DFT results

When zincblende zinc sulfide (F-43m, no. 216) is calculated with PET-OMAD-S (machine-learned potential), the mean atomic volume is 19.2 Å^3/atom. In experiments on it, the volume is 20.51 Å³/atom (diffraction). We ran DFT-r2SCAN on Li$_{2}$SeO$_{4}$ (lithium selenate) (P2$_{1}$/c, no. 14) and found that its mean atomic volume is 12.8 Å^3/atom. Measurements on Li2SeO4 (R-3) find a volume of 12.41 Å³/atom (diffraction). When rhombohedral lanthanum aluminate (R-3c, no. 167) is calculated with SevenNet-0 (machine-learned potential), the mean atomic volume is 11.1 Å^3/atom. Experimentally, it has a volume of 10.85 Å³/atom (diffraction). We ran SevenNet-0 (machine-learned potential) on Mg1 O4 Si1 Zn1 (Imma, no. 74) and found that its mean atomic volume is 9.9 Å^3/atom. When Co2 P1 Sb1 Zr2 (R3m, no. 160) is calculated with DFT-PBE, the mean atomic volume is 17.2 Å^3/atom. When β-magnesium silicide is calculated with PET-MAD-S 1.6 (machine-learned potential), the mean atomic volume is 21.1 Å^3/atom. As measured, it has a volume of 21.22 Å³/atom (diffraction). We ran DFT-PBEsol on N3 P1 W2 (Cm, no. 8) and found that its mean atomic volume is 10.9 Å^3/atom. When the magnesium mercury zinc telluride Mg$_{2}$Hg$_{2}$ZnTe$_{5}$ (Cm, no. 8) is calculated with DFT-PBEsol, the mean atomic volume is 32.7 Å^3/atom. When beta-TaNO (P21/c) is calculated with SevenNet-0 (machine-learned potential), the mean atomic volume is 10.9 Å^3/atom. In experiments on it, the volume is 10.76 Å³/atom (diffraction). We ran DFT-PBE on the tin bismuth selenide SnBi$_{2}$Se$_{3}$ (Immm, no. 71) and found that its mean atomic volume is 28.4 Å^3/atom. When GeSi4 (C2) is calculated with GFN1-xTB (tight binding), the mean atomic volume is 22.4 Å^3/atom. We ran rVV10 on alpha-SnS (Pnma) and found that its mean atomic volume is 25.9 Å^3/atom. Measurements on it find a volume of 24.54 Å³/atom (diffraction). When HfZrO$_{4}$ (HZO) (I4$_{1}$/a, no. 88) is calculated with MACE-MPA-0 (machine-learned potential), the mean atomic volume is 11.5 Å^3/atom. We ran DFT-PBEsol on the palladium nickel germanide PdNiGe$_{2}$ (Pmc2$_{1}$, no. 26) and found that its mean atomic volume is 14.5 Å^3/atom. We ran DFT-PBEsol on TiP (P63/mmc) and found that its mean atomic volume is 15.0 Å^3/atom. We ran MACE-MPA-0+D3(BJ) (machine-learned potential) on Li$_{2}$GeO$_{3}$ (lithium metagermanate) (Cmc2$_{1}$, no. 36) and found that its mean atomic volume is 10.7 Å^3/atom. As measured, it has a volume of 10.66 Å³/atom (diffraction). We ran DFT-PBEsol on Y2TiAlN4 (P-42m) and found that its mean atomic volume is 14.2 Å^3/atom. When Ge1 Pt2 Si1 Ti2 (R3m, no. 160) is calculated with DFT-PBEsol, the mean atomic volume is 16.9 Å^3/atom. When the tungsten molybdenum telluride WMoTe$_{4}$ (Pm, no. 6) is calculated with PBE+D3(BJ), the mean atomic volume is 24.5 Å^3/atom. We ran DFT-PBEsol on the iron nickel boride FeNiB (Ima2, no. 46) and found that its mean atomic volume is 8.6 Å^3/atom. When C1 Ge1 Si2 (P3m1, no. 156) is calculated with DFT-PBE, the mean atomic volume is 16.1 Å^3/atom. We ran SCAN on B3 H3 K1 (Fm-3m, no. 225) and found that its mean atomic volume is 11.9 Å^3/atom. In experiments on it, the volume is 12.33 Å³/atom (diffraction). We ran MACE-MPA-0+D3(BJ) (machine-learned potential) on zincblende magnesium selenide and found that its mean atomic volume is 26.1 Å^3/atom. We ran DFT-PBEsol on PtIr intermetallic (R-3m, no. 166) and found that its mean atomic volume is 14.5 Å^3/atom. When Cs1 Ge2 I6 K1 (R3m, no. 160) is calculated with WC, the mean atomic volume is 39.6 Å^3/atom. We ran PET-OMat-S (machine-learned potential) on the cesium molybdenum iron phosphide CsMoFeP$_{2}$ (I-4m2, no. 119) and found that its mean atomic volume is 23.1 Å^3/atom. When the zirconium nickel germanide ZrNiGe$_{2}$ (Pmn2$_{1}$, no. 31) is calculated with DFT (LDA), the mean atomic volume is 15.6 Å^3/atom. When Zn3PbSn2As5P (I212121) is calculated with DFT-PBE, the mean atomic volume is 26.2 Å^3/atom. We ran DFT-PBE on YNb$_{6}$Sn$_{6}$ intermetallic (P6/mmm, no. 191) and found that its mean atomic volume is 21.5 Å^3/atom. As measured, it has a volume of 20.92 Å³/atom (293 K, diffraction). When ZnPb intermetallic (Pm-3m, no. 221) is calculated with DFT-PBE, the mean atomic volume is 24.5 Å^3/atom. When B2 CoFe is calculated with DFT-PBEsol, the mean atomic volume is 11.1 Å^3/atom. When it is measured, the volume is 11.66 Å³/atom (diffraction). We ran PBE+D3(BJ) on β-bismuth monoiodide (C2/m, no. 12) and found that its mean atomic volume is 39.4 Å^3/atom. When it is measured, the volume is 39.78 Å³/atom (diffraction).